Crystal; Symmetry; System; Functional; Remark; Result; experimental value
Al₃Ga₂P₂As₃(100) surface; Imm2; 6.0 Å thick film; PBEsol; -; conduction band minimum below the vacuum level 4.9 eV; -
Sn₃GeS₂Se₆; -; free-standing 2D crystal; PBE; doubtful; ionization energy 5.9 eV; -
ordered Sn₀.₂Ge₀.₁Si₀.₇; Cm; Ge_Sn[0] (next to 1 Ge and 3 Si), 30-atom simulation cell; r2SCAN; -; DOS near E_F (about ±0.4 eV) 0.056 states/eV per atom; -
WMoSi4; -; (100) film, about 8 Å thick ({001} on the underlying tetragonal axes), with As for the outermost Si; LDA (VWN); -; DOS near E_F (about ±0.2 eV) 0.718 states/eV per atom; -
PtSnSe₄; P2/c; free-standing 2D crystal, 2L; PBE; -; calculated smallest valence-to-conduction band gap at the same k-point 1.132 eV; -
Ge5SiN8; I-4; neutral N interstitial, 28-atom cell; HSE06@PBE; doubtful; calculated largest E_g near the Fermi energy 1.470 eV; -
SnInAuAg₅; I2₁2₁2₁; -; PBEsol; -; "D_calc 11.19 g cm⁻³; average nearest-neighbor distance 2.924 Å; a-axis lattice constant 5.876 Å; cell length b 5.884 Å; lattice parameter c 16.65 Å; average nearest-neighbor distance around Ag (CN = 12) 2.941 Å"; -
In2GaAl2P5; Cm; neutral P vacancy (site 1 of 5), 30-atom cell, from the pure elements; r2SCAN; -; formation energy 2.8 eV; -
TiMo(110) surface; Pm3̄m; 8.8 Å thick film; WC; -; E_vac − E_F 4.2 eV; -
FeIrAl2; Fm-3m; -; vdW-DF-cx; -; net magnetization 0.1 μB per atom; -
rock-salt ScN; -; -; HSE06; -; calculated energy gap 0.9 eV; band gap = 0.9 eV
Ga₂InN₃(010) surface; Cm; 5.0 Å thick film; PBE+D3(BJ); doubtful: it includes the strain energy of another functional's geometry; surface energy γ 1.9 J m⁻²; -
Al₂YN₃(110) surface; Cmc2₁; 5.0 Å thick film; PBEsol; -; surface energy γ 1.7 J m⁻²; -
Pd₅CoI₂; I4/mmm; free-standing 2D crystal, 1 monolayer; rVV10; -; "DOS near E_F (about ±0.2 eV) 1.177 states/eV per atom; spin polarisation near the Fermi level -53.01 %; max. atomic spin moment m_s 2.325 μ_B"; -
ZnCd₂SeTe₂(010) surface; Imm2; 10.9 Å thick film; r2SCAN; -; ionization energy 5.4 eV; -
PtCo₆Fe; P4/mmm; V_Fe[0], 32-atom supercell, referenced to the pure elements; PBEsol; -; formation energy 2.2 eV; -
Co₃LuB₂; P6/mmm; -; PBEsol; -; "a-axis lattice constant 4.890 Å; lattice parameter c 2.980 Å; D_calc 10.05 g cm⁻³; average nearest-neighbor distance 2.181 Å; average nearest-neighbor distance around Co (CN = 4) 2.052 Å"; a = 4.959, c = 3.035 Å (diffraction)
GaCuSTe; Pm; -; r²SCAN+D3(BJ); -; calculated energy gap 0.0 eV; -
AlIn₂As₂Sb; Imm2; -; PBEsol; -; cell volume per atom 28 Å3/atom; -
TiIrO4; Cmmm; -; PBE; doubtful: it includes the strain energy of another functional's geometry; formation enthalpy -1.9 eV per atom; -
beta-Ga₂O₃(100) surface; -; 6.0 Å thick film; PBE+D3(BJ); -; ionization energy 7.2 eV; -
vulcanite CuTe; -; free-standing 2D crystal, 2L; rev-vdW-DF2; -; E_vac − E_F 4.7 eV; -
TiMgO₃; -; (0001)-oriented slab, thickness of about 9 Å, with substitution of the outermost Ti by Ge; LAK; -; calculated energy gap 3.9 eV; -
SnAg₃; -; (100)-oriented slab, thickness of about 7 Å, with substitution of the outermost Ag by Pd; PBEsol; -; E_vac − E_F 4.6 eV; -